First-principles data

[DFT-PBEsol] Ca2CuGe2 (space group C2/m), -0.5% uniaxial strain along [100]: V/N = 20.6 Å³ per atom
[DFT-PBEsol] Sc2MoS (space group R-3m): V/N = 17.8 Å³ per atom
[M06-2X] Mg2Mn2S3Se (space group Cm), +3% uniaxial strain along [001], other dimensions held: maximum atom-resolved spin moment = 4.563 μB
[r2SCAN+D3(BJ)] NaLiZnS2 (space group P3m1): computed band gap Eg = 2.44 eV; vs expt.: NaLiZnS2 (alloy, P-3m1): band gap = 3.41 eV (UV-Vis transmission)
[AM05] W2IrRh3Al2 (space group Cmmm) (remark: doubtful: it includes the strain energy of another functional's geometry): ΔHf = -0.62 eV per atom
[DFT-HSE06] monoclinic AgCNS, +3% uniaxial strain along [100], other dimensions held: computed band gap Eg = 3.58 eV; vs expt.: AgCNS (C2/c): band gap = 3.4 eV (powder, nanostructure, diffuse reflectance)
[DFT-HSE06] ferroelectric orthorhombic HfO2, -2.25% uniaxial strain along [001]: unit-cell edge length a = 5.268 angstrom, b-axis lattice constant = 5.062 angstrom, lattice parameter c = 4.948 angstrom, crystal density = 10.60 g cm⁻³, nearest-neighbor distance averaged over all atoms = 2.059 angstrom, shortest O–neighbor distance in the first coordination shell = 2.034 angstrom; vs expt.: unstrained HfO2 (phase not stated): density = 10.2 g/cm³
[SevenNet-0 (machine-learned potential)] Y2Hf2Co3 (space group R-3m) (remark: doubtful: it relaxed to a cell whose proportions differ from the given one's by over 8%): elastic stiffness constant C44 = 28.39 GPa, Poisson's ratio νH in the Hill approximation = 0.388, aggregate compressional wave velocity VP = 3.690 km s⁻¹, transverse wave speed cT in a polycrystalline solid = 1.577 km s⁻¹, Debye temperature from elastic constants = 194.2 K
[WC] Sr2Zn3Al (space group P-6m2) (remark: doubtful: it includes the strain energy of another functional's geometry): ΔHf = -0.19 eV per atom
[PET-OMat-S (machine-learned potential)] InGaP2 (space group P3m1), +1.5% biaxial strain in the (0001) plane: V/N = 24.2 Å³ per atom
[DFT-r2SCAN] CsTlRuF6 (space group F-43m): V/N = 18.8 Å³ per atom
[mBEEF] MnPtS2 (space group R-3m), spins alternating (11-20) planes: electronic density of states near the Fermi level (within about 0.4 eV) = 0.621 states/eV per atom, maximum atom-resolved spin moment = 2.258 μB
[WC] B2 RhIn: V/N = 16.4 Å³ per atom; vs expt.: volume = 16.32 Å³/atom (diffraction)
[DFT-PBEsol] Fe7Cu (space group Fm-3m) (remark: doubtful): ΔHf = 0.11 eV per atom
[DFT-r2SCAN] In (space group I4/mmm), +3% uniaxial strain along [001], other dimensions held: nearest-neighbor distance averaged over all atoms = 3.242 angstrom, shortest In–neighbor distance in the first coordination shell = 3.242 angstrom, d_max from In to its first coordination shell = 3.452 angstrom
[SOGGA] Pt2FeCo (space group Imm2): electronic density of states near the Fermi level (within about 0.2 eV) = 0.999 states/eV per atom, ⟨vF⟩ = 2.612 10⁵ m/s, spin polarization near the Fermi level = -63.64 %, maximum atom-resolved spin moment = 2.917 μB